[DFT (LDA)] Fe2Ni3(100) surface (space group C2/m, #12), 3.6-Å-thick slab: total magnetic moment per atom = 1.57 μ_B/atom
[DFT-r2SCAN] Cu2NiSn(010) surface (space group P2_1/m, #11), 4.3-Å-thick slab (remark: doubtful: it includes the strain energy of another functional's geometry): surface energy γ = 1.09 J/m²
[r2SCAN+rVV10] 1T-NbS2 (space group P-3m1, #164), neutral Nb-site vacancy (VNb), biaxially strained by +1% in the (0001) plane, supercell of 27 atoms, niobium-rich (remark: doubtful: it includes the strain energy of another functional's geometry): formation enthalpy = 4.13 eV
[WC] TaGe2 (space group P6222): N(E) within ~0.4 eV of EF = 0.322 states/eV per atom
[DFT-r2SCAN] matlockite-type BaFCl (space group P4/nmm), (100) surface, 4.3 Å film: average nearest-neighbor distance ⟨dNN⟩ = 2.713 angstrom, geometric slab thickness excluding atomic radii = 2.862 angstrom, smallest interatomic separation = 2.545 angstrom
[DFT-PBEsol] Mg3SbAsP4 (space group P-43m, #215): theoretical E_gap = 0.00 eV
[DFT-PBE] PdSe2(001) surface (space group Pa-3, #205), 6.3-Å-thick slab: work function Φ = 5.11 eV; vs experimental value: PdSe2 (puckered pentagonal layered, Pbca): work function = 4.88 eV (film, 20 layers, Kelvin probe force microscopy)
[DFT-PBE] Sc3Ga2N5 (space group C2/m), O substituting for N (next to 3 Ga and 3 Sc), 1 in 15 (remark: doubtful: it includes the strain energy of another functional's geometry): substitution energy E_sub = -2.49 eV